First-principles data

Formula & Space group & Case & Theory & Remark & Result & observed \\
\hline
hexagonal PtRu₃ & P6̄m2 & -1% biaxial strain in the (0001) plane & DFT (PBEsol) & - & out-of-plane strain ε_⊥ for the (0001) orientation 0.747 % & - \\
hexagonal ordered W₀.₅Mo₀.₅SSe & P6̄m2 & -0.5% uniaxial strain along [1-100] & DFT-LDA & - & cell volume per atom 18.1 A^3/atom & - \\
HfNBr & - & nanosheet, +1% biaxial strain in its plane & PBE0@PBE & - & ionisation energy 7.19 eV & - \\
CoPt3Ge2Si2 & Pm & - & MACE-MPA-0 (machine-learned potential) & - & incompressibility 173 GPa & - \\
wurtzite AlSb & P63mc & - & AM05 & - & hole conductivity effective mass (directional harmonic mean) 0.212 m_e; Hill shear modulus 28.54 GPa; E_Hill 72.44 GPa; elastic constant C11 94.27 GPa; elastic constant C12 35.44 GPa & AlSb (F-43m): hole mass = 0.4 m_e, shear modulus = 32.5 GPa (isotropic average), Young's modulus = 83 GPa (polycrystal, 298 K) \\
NiSi2 & Fm-3m & - & DFT (PBEsol) & - & cell volume per atom 13.1 A^3/atom & volume = 13.17 Å³/atom (diffraction) \\
NbSiC2 & P3m1 & - & PET-OMat-S (machine-learned potential) & - & cell volume per atom 12.5 A^3/atom & - \\
cubic RuVSi & F4̄3m & - & SevenNet-l3i5 (machine-learned potential) & - & longitudinal wave velocity of the polycrystalline aggregate 6.409 km s⁻¹; polycrystalline transverse sound velocity 2.651 km s⁻¹; Debye temperature from elastic wave velocities 359.6 K & - \\
trigonal Ge₄SnC₃ & P3m1 & - & GFN1-xTB (tight binding) & - & lowest zone-center optical phonon frequency (negative if imaginary) 33.13 cm^-1 & - \\
orthorhombic Co₂Fe₃Ti & Cmmm & - & PET-OMat-S (machine-learned potential) & - & formation energy from the elements -0.12 eV atom⁻¹ & - \\
monoclinic Cr₃Nb₂Hf₃N₈ & Pm & - & MACE-MPA-0 (machine-learned potential) & - & incompressibility 225 GPa & - \\
white tin (Sn) & - & +0.5% biaxial strain in the (110) plane & r2SCAN+D3(BJ) & - & D(E) averaged from about 0.2 eV below to about 0.2 eV above E_F 0.438 states/eV per atom; Fermi-surface average of v_F 13.44 10⁵ m/s & - \\
monoclinic SnHfSr₂O₆ & C2/m & at 1.5 GPa & optB88-vdW & doubtful & effective mass of electrons 0.41 m_e & - \\
Sb₂SeTe₂ & - & nanosheet, +2.4% biaxial strain in its plane & DFT (PBEsol) & - & average nearest-neighbor distance ⟨d_NN⟩ 2.958 Å; geometric thickness (center to center of the outermost atoms) 7.050 Å; shortest bond length from Te to its first coordination sphere 2.994 Å; distance from Te to its farthest first-shell neighbor 3.151 Å & - \\
orthorhombic Ag₅PS₄Cl₂ & Amm2 & +1.6% biaxial strain in the (010) plane & DFT-LDA & - & effective mass of electrons 0.23 m_e & - \\
orthorhombic TiSiC₂ & Ima2 & - & DFT (PBEsol) & - & calculated VBM–CBM gap 1.11 eV & - \\
B2 AlNi & Pm3̄m & - & DFT (PBEsol) & without LO-TO splitting & highest phonon wavenumber at q = 0 (without LO–TO splitting) 304 cm^-1 & - \\
rhombohedral ordered Lu₂CTe₀.₅Se₀.₅ & R3m & - & PET-OMAD-S (machine-learned potential) & - & lowest zone-center optical phonon frequency (negative if imaginary) -29.94 cm^-1 & - \\
monoclinic HfO₂ & P2₁/c & +5.4% shear strain between [100] and [010] & DFT (PBE) & - & energy relative to the unstrained structure 13.89 meV per atom; shear stress 6.995 GPa & - \\
pyrochlore Bi2Sn2O7 & Fd-3m & - & r2SCAN+D3(BJ)-ATM & - & formation energy from the elements -1.65 eV atom⁻¹ & - \\
orthorhombic Pt₃Pd₃Si₂ & Pmmm & on the lattice of Pd3Ni3Si2 & DFT (PBE) & - & D(E) averaged from about 0.2 eV below to about 0.2 eV above E_F 0.255 states/eV per atom & - \\
CuAu-ordered GaP₀.₅As₀.₅ & - & - & MACE-MPA-0 (machine-learned potential) & - & cell volume per atom 22.2 A^3/atom & - \\
orthorhombic Al₂GaP₂Sb & Imm2 & - & DFT (PBEsol) & - & cell volume per atom 23.0 A^3/atom & - \\
CsNbWO6 & Imma & +1.5% biaxial strain in the (100) plane & DFT (PBEsol) & - & cell volume per atom 16.0 A^3/atom & - \\